hexagonal YHSe (space group No. 194); r²SCAN; r2SCAN high-frequency relative permittivity: 7.63
rhombohedral HgTaS2 (space group No. 166); r²SCAN+rVV10; formation energy per atom: -0.87 eV per atom
hexagonal silicon pyrophosphate (space group No. 176); r²SCAN; V/N: 11.6 A^3/atom [experimental value: SiP2O7 (P21/c): volume = 11.01 Å³/atom (diffraction)]
orthorhombic NaBe4P3 (space group No. 63); r²SCAN+rVV10; static dielectric constant κ: 13.1
trigonal CsHgBr3 (space group No. 152); r²SCAN, of the electrons alone; birefringence: 0.046; RI: 1.999
YPtSb (space group F-43m); HSE; net magnetization: 0.00 μ_B/atom
rhombohedral AlGeTe (space group No. 166); r²SCAN+rVV10, averaged at 300 K; avg. m_h*: 0.35 m_e
trigonal CaIn4P4 (space group No. 164); DD-r²SCANH with spin-orbit coupling; computed bandgap energy: 1.25 eV